Computed values

| crystal | space group | case | functional | remark | E$_f$ [eV per atom] | measured |
|---|---|---|---|---|---|---|
| ordered PbSe$_{0.75}$Te$_{0.25}$ | P4mm | - | r2SCAN | doubtful: it includes the strain energy of another functional's geometry | -0.6 | - |
| Cu$_3$GeSe$_4$ | - | atomically thin sheet | SevenNet-0 (machine-learned potential) | - | 0.1 | - |
| Co$_4$Ni$_3$W | P$\bar{4}$m2 | - | PBE | doubtful: it includes the strain energy of another functional's geometry | 0.0 | - |
| Ge$_5$Li$_2$ | P4/mbm | - | MS2 | doubtful: it includes the strain energy of another functional's geometry | -0.1 | - |
| Ba$_2$CaO$_9$Ti$_3$ | Cmm2 | - | MACE-MPA-0 (machine-learned potential) | - | -3.2 | - |
| Ga$_2$LiMg | P2/m | - | r2SCAN | - | -0.2 | - |
| Co$_4$Sb$_6$Sm | I$\bar{4}$2m | - | PBE | - | -0.2 | - |
| Mg4N | Pm-3m | - | PBE | doubtful: it includes the strain energy of another functional's geometry | -0.3 | - |
| F$_3$LiMg | Cmcm | - | PBEsol | doubtful: it includes the strain energy of another functional's geometry | -3.2 | - |
| ordered ZnS$_{0.875}$Se$_{0.125}$ | P3m1 | - | PBE+D3 | doubtful: it includes the strain energy of another functional's geometry | -0.8 | - |
| GePd$_2$Pt$_2$Si$_3$ | Pm | - | PET-OMat-S (machine-learned potential) | - | -0.6 | - |
| CGeSiSn | P3m1 | - | MACE-MPA-0 (machine-learned potential) | - | 0.4 | - |
| As$_2$GaSb | R3m | - | rSCAN | - | 0.0 | - |
| ordered Zn$_{0.25}$Hg$_{0.75}$S | Cm | - | PBEsol | - | -0.4 | - |
| GaInS$_3$ | R$\bar{3}$ | - | PBE+D3(BJ) | - | -0.7 | - |
| Ti2RuNiSi2 | P21/m | - | PET-OMat-S (machine-learned potential) | - | -0.8 | - |
| Cd$_4$SSe$_2$Te | P$\bar{4}$2m | - | PBEsol | - | -0.5 | - |
| N$_2$TaW | Pmm2 | Pmm2 order with 17% unlike pairs | PET-MAD-S 1.6 (machine-learned potential) | - | -0.8 | - |
| Ag$_2$BaSe$_2$ | I4/mmm | - | PET-OMat-S (machine-learned potential) | - | -0.9 | - |
| Ca2Hg3Si | R-3m | - | PBE | - | -0.2 | - |
| alpha-silicon nitride | - | - | rSCAN | doubtful: it includes the strain energy of another functional's geometry | -1.3 | formation enthalpy = -828.7 kJ/mol (powder, 298.15 K, fluorine combustion calorimetry) |
| Hf4ZrN5 | R-3m | - | PBEsol | - | -2.0 | - |
| ordered InTe$_{0.5}$Se$_{0.5}$ | R3m | - | PET-OMat-S+D3(BJ) (machine-learned potential) | - | -0.4 | - |
| AgSbSe2 | R-3m | - | LDA | - | -0.1 | AgSbSe2 (Fm-3m): formation enthalpy = -91 kJ/mol (298 K, EMF) |
| ordered Rb$_{0.75}$Li$_{0.25}$Ge | Pnma | - | PBE+D3(BJ) | - | -0.3 | - |
| LaLuAl2O6 | Pmma | Pmma order with 67% unlike pairs | PBE | - | -3.3 | - |
| TiTaCo6 | P4/mmm | - | PBE | doubtful: it includes the strain energy of another functional's geometry | -0.2 | - |
| N$_4$NbTaV$_2$ | Pm | - | LDA | doubtful: it includes the strain energy of another functional's geometry | -1.8 | - |
| Al$_2$Ga$_5$InP$_8$ | Cm | - | PBEsol | - | -0.4 | - |
| SSeW | P$\bar{6}$m2 | - | r2SCAN | doubtful: it includes the strain energy of another functional's geometry | -0.8 | - |
| ordered Hf$_{0.25}$Zr$_{0.75}$Se$_2$ | C2/m | - | PBEsol | - | -1.1 | - |
| CaPd$_2$Si$_2$ | I4/mmm | - | PBEsol | - | -0.8 | - |